Pb$_5$Sn$_2$Si [P3m1, trigonal]
functional: LDA
near-Fermi-level density of states (DOS, window half-width ≈ 0.2 eV): 0.242 states/eV per atom

rock-salt CrN [Fm-3m]
functional: r2SCAN
remark: not the ground state
near-Fermi-level density of states (DOS, window half-width ≈ 0.2 eV): 0.372 states/eV per atom
⟨v$_F$⟩: 2.590 10⁵ m/s
spin polarization near the Fermi level: 74.72 %
largest single-site spin moment (m$_{max}$): 2.860 μ_B
experiment: ordered moment = 2.4 μB (for Cr, in the orthorhombic phase below the Néel point, by neutron diffraction)

MoZrS$_8$ [P422, tetragonal]
functional: LDA
near-Fermi-level density of states (DOS, window half-width ≈ 0.2 eV): 0.320 states/eV per atom

Cs2HfZrBr6 [P-3m1]
functional: RPBE
near-Fermi-level density of states (DOS, window half-width ≈ 0.2 eV): 0.554 states/eV per atom

Ni$_4$PtFe$_5$ [P4/mmm, tetragonal]
functional: LDA
near-Fermi-level density of states (DOS, window half-width ≈ 0.2 eV): 0.757 states/eV per atom
spin polarization near the Fermi level: -33.56 %
largest single-site spin moment (m$_{max}$): 2.508 μ_B

niggliite (SnPt)
functional: PBEsol
near-Fermi-level density of states (DOS, window half-width ≈ 0.2 eV): 0.366 states/eV per atom
⟨v$_F$⟩: 9.671 10⁵ m/s
direction-averaged Drude plasma frequency: 7.294 eV
unscreened plasma energy in the basal plane: 7.962 eV
Drude plasma energy ħω_p along the c axis: 5.728 eV
orientationally averaged ρλ figure of merit: 10.09 10⁻¹⁶ Ω m²

PbSi$_4$CGe$_4$ [Imm2, orthorhombic], +3% isotropic strain within the (001) plane
functional: LAK
near-Fermi-level density of states (DOS, window half-width ≈ 0.2 eV): 0.115 states/eV per atom

GaSe [F$\bar{4}$3m, cubic]
functional: vdW-DF-C09
near-Fermi-level density of states (DOS, window half-width ≈ 0.2 eV): 0.667 states/eV per atom
⟨v$_F$⟩: 4.379 10⁵ m/s
total energy with respect to the P63mc structure: 377.8 meV atom⁻¹

rock-salt ZnTe
functional: r²SCAN+rVV10
near-Fermi-level density of states (DOS, window half-width ≈ 0.2 eV): 0.421 states/eV per atom
⟨v$_F$⟩: 6.461 10⁵ m/s

ordered PdGe$_{0.25}$Si$_{0.75}$ [R3, rhombohedral]
functional: PBEsol
near-Fermi-level density of states (DOS, window half-width ≈ 0.2 eV): 0.296 states/eV per atom

WTaC$_2$ [C2/m, monoclinic], -1.5% isotropic strain within the (001) plane
functional: PBEsol
near-Fermi-level density of states (DOS, window half-width ≈ 0.2 eV): 0.353 states/eV per atom
strain energy per atom: 11.11 meV atom⁻¹
avg. in-plane stress (+ = tension): -11.16 GPa

CsCl-type HgCa
functional: PBE+D3
near-Fermi-level density of states (DOS, window half-width ≈ 0.2 eV): 0.566 states/eV per atom
⟨v$_F$⟩: 7.842 10⁵ m/s
Voigt–Reuss–Hill shear modulus: 22.82 GPa
VRH Young's modulus: 57.31 GPa
elastic stiffness constant C$_{11}$: 61.24 GPa
elastic stiffness constant C$_{12}$: 28.05 GPa

NiCoFe$_4$ [Pm, monoclinic], under +4.5% shear between [100] and [010]
functional: PBE
near-Fermi-level density of states (DOS, window half-width ≈ 0.2 eV): 0.893 states/eV per atom
spin polarization near the Fermi level: -40.37 %
largest single-site spin moment (m$_{max}$): 2.545 μ_B

InY$_2$As$_3$ [P$\bar{6}$m2, hexagonal]
functional: PBEsol
near-Fermi-level density of states (DOS, window half-width ≈ 0.2 eV): 0.216 states/eV per atom

Hf$_2$N [P4$_2$/mnm, tetragonal]
functional: PBE
near-Fermi-level density of states (DOS, window half-width ≈ 0.2 eV): 0.428 states/eV per atom

WMgSr$_2$Se$_6$ [I4/m, tetragonal]
functional: r2SCAN
remark: doubtful
near-Fermi-level density of states (DOS, window half-width ≈ 0.2 eV): 0.230 states/eV per atom

NiPt$_2$IrSi$_2$ [R$\bar{3}$m, rhombohedral], at 2 gigapascals
functional: LDA
near-Fermi-level density of states (DOS, window half-width ≈ 0.2 eV): 0.615 states/eV per atom

CdHgSTe [P4/mmm], at 1.5 GPa
functional: PBEsol
near-Fermi-level density of states (DOS, window half-width ≈ 0.2 eV): 0.302 states/eV per atom
⟨v$_F$⟩: 7.370 10⁵ m/s

AuSbAsCl [R3m, rhombohedral]
functional: PBEsol
near-Fermi-level density of states (DOS, window half-width ≈ 0.2 eV): 0.657 states/eV per atom
⟨v$_F$⟩: 4.905 10⁵ m/s

TaInF5 [Immm]
functional: LDA
remark: doubtful
near-Fermi-level density of states (DOS, window half-width ≈ 0.2 eV): 0.488 states/eV per atom

NbPBr [P$\bar{6}$m2, hexagonal], +1.5% biaxial (0001) strain at constant perpendicular cell length
functional: rev-vdW-DF2
remark: doubtful
near-Fermi-level density of states (DOS, window half-width ≈ 0.2 eV): 0.435 states/eV per atom

PbSi$_3$C$_2$Ge$_2$ [Cmm2, orthorhombic]
functional: PBE
near-Fermi-level density of states (DOS, window half-width ≈ 0.2 eV): 0.321 states/eV per atom

body-centered cubic Ta
functional: PBE
near-Fermi-level density of states (DOS, window half-width ≈ 0.2 eV): 1.354 states/eV per atom
⟨v$_F$⟩: 5.861 10⁵ m/s

ε-NbN [P6$_3$/mmc, hexagonal], starting from the P63/mmc structure
functional: PBEsol
near-Fermi-level density of states (DOS, window half-width ≈ 0.2 eV): 0.617 states/eV per atom
energy relative to the WC-type phase: 193.8 meV atom⁻¹